| compound | symmetry | system | method | remark | result | experimental value |
|---|---|---|---|---|---|---|
| Zn2SSe | P3m1 | - | DFT-PBE | without LO-TO splitting | highest optical phonon frequency at Γ 285 1/cm | - |
| PbGeSSe | Pmc2$_{1}$, #26 | (010) biaxial strain, ε = -1.5% | PET-OMAD-S (machine-learned potential) | - | V/N 23.4 A^3/atom | - |
| MgZnO$_{2}$ | Pmc2$_{1}$, #26 | - | MACE-MPA-0 (machine-learned potential) | - | B$_{0}$ 125 GPa | - |
| L12 NiPt3 | Pm-3m | - | DFT (LDA) | - | minimum optical phonon frequency ω$_{min}$ at the Γ point (imaginary modes negative) 125.7 1/cm | - |
| simple cubic antimony | - | - | DFT-PBEsol | - | cell length a 3.063 Å; D$_{calc}$ 7.033 g cm⁻³; average nearest-neighbor distance ⟨d$_{NN}$⟩ 3.063 Å | a = 3.16 Å (diffraction); Sb (hexagonal, R-3m): density = 6.684 g/cm³ (298 K) |
| Si$_{7}$Ge | P$\bar{4}$3m, #215 | (001) biaxial strain, ε = +1.2% | GW (G0W0 from PBE) | - | computed E$_{g}$ 0.77 eV | - |
| NbMo3S8 | Imm2 | +0.5% biaxial strain in the (001) plane | DFT-PBE | - | computed E$_{g}$ 0.00 eV | - |
| Mo2Te3S | - | sheet | DFT (LDA) | doubtful | VBM depth below vacuum 4.90 eV | - |
| Cu2ZnSnS4 | I-4 | +1% biaxial strain in the (001) plane | DFT-r2SCAN | - | V/N 20.0 A^3/atom | unstrained Cu2ZnSnS4 (I-4): volume = 20.02 Å³/atom (293 K, diffraction) |
| Sn$_{3}$Bi$_{2}$ | Pn$\bar{3}$m, #224 | - | PET-OMAD-S (machine-learned potential) | - | V/N 37.1 A^3/atom | - |
| VW$_{3}$CN$_{3}$ | P3m1, #156 | - | PET-MAD-S 1.6 (machine-learned potential) | - | elastic stiffness constant C$_{44}$ 133.2 GPa | - |
| Ti$_{2}$SeS | Pmm2, #25 | (010) biaxial strain, ε = +1.2% | DFT-PBE | doubtful | N(E) within ~0.2 eV of E$_{F}$ 0.236 states/eV per atom | - |
| tetragonal bismuth oxychloride | - | P = 6 GPa | PBE+D3(BJ) | - | V/N 17.2 A^3/atom | BiOCl (P4/nmm) at ambient pressure: volume = 18.49 Å³/atom (293 K, diffraction) |
| In$_{4}$PSb$_{3}$ | Cm, #8 | (010) biaxial strain, ε = +0.8% | PET-OMAD-S+D3(BJ) (machine-learned potential) | - | V/N 31.2 A^3/atom | - |
| cubic perovskite barium zirconate | - | - | DFT-PBEsol | - | conduction-band effective mass 0.48 mₑ | - |
| Hf$_{5}$CN$_{4}$ | R$\bar{3}$m, #166 | -0.75% [1$\bar{1}$00] uniaxial strain | PET-MAD-S 1.6 (machine-learned potential) | - | V/N 11.8 A^3/atom | - |
| Sm$_{2}$YCdZn$_{4}$ | R$\bar{3}$m, #166 | -3% axial strain along [0001] at fixed cross-section | DFT-PBE | - | N(E) within ~0.2 eV of E$_{F}$ 1.794 states/eV per atom; spin polarization near E$_{F}$ 69.79 %; maximum local spin moment 5.570 Bohr magnetons | - |
| Nb$_{2}$RuCu | P4/mmm, #123 | -2% [001] uniaxial strain | DFT-r2SCAN | - | V/N 15.4 A^3/atom | - |
| CoPtGeSi | Pm, #6 | - | MACE-MPA-0 (machine-learned potential) | - | V/N 14.2 A^3/atom | - |
| NbSbI | P3m1, #156 | - | PBE+D3(BJ) | - | V/N 25.3 A^3/atom | - |
| TaNbS5 | P2/m | - | rSCAN | doubtful: it includes the strain energy of another functional's geometry | formation energy -0.73 eV atom⁻¹ | - |
| HfTiO4 | P-4m2 | at 6 GPa | DFT (LDA) | - | V/N 9.7 A^3/atom | - |
| cubic perovskite lead zirconate | - | - | SCAN | - | polycrystalline shear modulus in the Voigt-Reuss-Hill approximation 85.65 GPa; Hill Young's modulus E$_{H}$ 220.8 GPa; elastic stiffness constant C$_{11}$ 335.6 GPa; elastic stiffness constant C$_{12}$ 93.59 GPa; elastic stiffness constant C$_{44}$ 67.77 GPa | C11 = 180 GPa (cubic perovskite, single crystal, paraelectric phase, just above Tc, slightly clamped, Brillouin light scattering), C44 = 71.3 GPa (cubic perovskite, single crystal, paraelectric phase, about 151 K above the antiferroelectric transition, Brillouin light scattering) |
| Sn$_{3}$Ge$_{3}$SeS$_{2}$Te$_{3}$ | Cm, #8 | - | rev-vdW-DF2 | - | computed E$_{g}$^dir 0.522 eV | - |
| Lu$_{3}$Co$_{3}$Ga$_{8}$ | Immm, #71 | - | DFT-PBE | - | maximum local spin moment 0.000 Bohr magnetons | - |
| WTa$_{7}$ | P2/m, #10 | - | EAM (force field) | - | polycrystalline shear modulus in the Voigt-Reuss-Hill approximation 75.51 GPa; Hill Young's modulus E$_{H}$ 201.8 GPa; Poisson's ratio from the Hill-averaged bulk and shear moduli 0.336; polycrystalline P-wave velocity 4.240 km s⁻¹; polycrystalline transverse sound velocity 2.106 km s⁻¹; θ$_{D}$ from the mean sound velocity 270.1 K | - |
| Al$_{3}$AsSe$_{3}$ | R3m, #160 | - | PET-OMat-S (machine-learned potential) | - | V/N 24.0 A^3/atom | - |
| WRuIr2 | Pmm2 | -1% uniaxial strain along [001] | DFT-PBEsol | - | cell length a 2.744 Å; unit-cell parameter b 4.357 Å; unit-cell parameter c 4.715 Å; D$_{calc}$ 19.71 g cm⁻³; average nearest-neighbor distance ⟨d$_{NN}$⟩ 2.680 Å; minimum distance from Ir to its nearest neighbors 2.674 Å | - |
| Mg4ZrN4 | P-43m | +0.5% biaxial strain in the (001) plane | GW (G0W0 from PBEsol) | - | computed E$_{g}$^dir 3.657 eV | - |
| SnSi$_{3}$O$_{8}$ | Cmmm, #65 | - | PBE+U | - | V/N 9.1 A^3/atom | - |
| aluminum niobate | Cmmm, #65 | - | MACE-MPA-0 (machine-learned potential) | - | V/N 10.7 A^3/atom | - |
| zinc-blende aluminum phosphide | - | (001) biaxial strain, ε = -0.8% | PET-OMat-S (machine-learned potential) | - | V/N 20.7 A^3/atom | - |